DFT results

Be2Ni3Sb2 [R-3m, rhombohedral] | r2SCAN | E_f: -0.28 eV/atom
rock-salt cesium hydride | r2SCAN | volume per atom: 32.5 Å³ per atom [expt.: volume 32.40 Å³/atom (diffraction)]
Ni2Rh4Hg7Pb5 [Cm] | r2SCAN+rVV10 | volume per atom: 20.5 Å³ per atom
SnAg2Mg [Fm-3m, cubic] | r2SCAN | density: 7.65 g/cc | energy relative to competing phases: 90 meV per atom | crystal binding energy relative to isolated atoms: 2.71 eV/atom | total DOS at the Fermi energy: 0.31 per eV per atom
AlO(OH) [Pmn21] | PBE | density: 3.42 g/cc | energy relative to competing phases: 35 meV per atom | crystal binding energy relative to isolated atoms: 5.23 eV/atom [expt.: density 3.533 g/cm³ (δ)]
LiBeSO4F [P21/m, monoclinic] | HSE06 | net magnetization: 0.00 Bohr magnetons per atom
γ-copper(I) bromide | PBE | volume per atom: 23.4 Å³ per atom [expt.: volume 23.03 Å³/atom (diffraction)]
olivine-type sodium tetrachlorozincate | r2SCAN+rVV10 | volume per atom: 24.3 Å³ per atom
PdNiLi2F6 [I4/mmm, tetragonal] | r2SCAN+U | calculated energy gap: 1.72 eV
LuCoO3 [P-3m1] | r2SCAN+U | volume per atom: 11.8 Å³ per atom [expt.: LuCoO3 (Pnma): volume 10.01 Å³/atom (diffraction)]
corundum-type cobalt(III) oxide | r2SCAN+U | bulk modulus: 276 GPa
BeNaP [Pnma, orthorhombic] | DD-RSH-CAM | calculated energy gap: 2.42 eV